Calculated properties

HSE12s gives α-quartz GeO2 (P3121) (+1.6% uniaxial strain along [1-100], other dimensions held) a calculated min. direct gap of 5.927 eV. As measured, unstrained GeO2 (hexagonal, quartz type, P3121) has a band gap of 6.6 eV.
DFT-HSE06 gives MoSi2-type Au2Al (I4/mmm) (under biaxial strain of +1% in the (110) plane) a volume of 16 Å³/atom.
rMS-RPBEl gives Ba2TaNbO6 (Fm-3m) a formation energy of -2.7 eV atom⁻¹.
DFT-r2SCAN predicts that YScAlN3 (C2/m) has a formation energy of -1.7 eV atom⁻¹.
DFT (LDA) gives MgHg2ZnTe4 (P-4m2) (on the lattice of CdHg2ZnTe4) a calculated band gap Eg of 0.3 eV.
BLYP gives Sr2YLaIr (P4/mmm) (remark: without LO-TO splitting) a highest Γ-point phonon frequency of 155 1/cm.
PBEsol+DMFT predicts that PtRh (R-3m) has a largest screened d-shell local moment in the paramagnetic phase of 0.182 Bohr magnetons, a largest instantaneous d-shell magnetic moment of 1.297 Bohr magnetons and a quasiparticle mass enhancement of 1.148.
WC predicts that La4Pt4MgCd (C2/m) has a calculated band gap Eg of 0.0 eV.
DFT-r2SCAN gives Cd2Hg2SeTe3 (P3m1) a lowest q = 0 optical phonon frequency ν_opt (minus sign if imaginary) of 19.07 1/cm and a κL (⊥ c, 300 K) of 0.944 W m⁻¹ K⁻¹.
DFT-PBEsol predicts that Hf2RuRh (Fm-3m) has a volume of 17 Å³/atom.
PET-OMat-S (machine-learned potential) gives Sc3InN4 (I4/mmm) a volume of 12 Å³/atom.
DFT-r2SCAN gives L10 NiFe a length of lattice vector a of 2.515 Å, a c lattice constant of 3.526 Å, a volumetric mass density of 8.528 g cm⁻³, a mean nearest-neighbour (NN) spacing of 2.504 Å, a shortest Ni nearest-neighbour distance of 2.504 Å and a longest center-to-vertex distance in the Ni coordination polyhedron of 2.515 Å. Experimentally, NiFe (P4/mmm) has a = 2.533, c = 3.582 Å (tetrataenite, tetraauricupride type, primitive tetragonal cell, Z=1). Experimentally, NiFe (tetrataenite, P4/mmm) has a density of 8.28 g/cm³.
HSE06+D3(BJ) gives V2CSe2 (R-3m) (using the Nb2CSe2 cell parameters) a density of states N(E) averaged over approximately EF ± 0.2 eV of 0.304 states/eV per atom.
DFT-PBEsol gives BaMgAuGa2 (Imm2) a ρ(300 K) of 29 μΩ-cm.
DFT-r2SCAN gives CsH2N (Cm) (+2% biaxial strain in the (100) plane, other dimensions held) a lowest q = 0 optical phonon frequency ν_opt (minus sign if imaginary) of 43.16 1/cm, an average high-frequency dielectric constant of 2.628 and an orientationally averaged refractive index in the long-wavelength limit of 1.621.
r²SCAN+rVV10 predicts that 3R-WS2 (R3m) has a volume of 18 Å³/atom. Measurements on it find a volume of 17.74 Å³/atom (diffraction).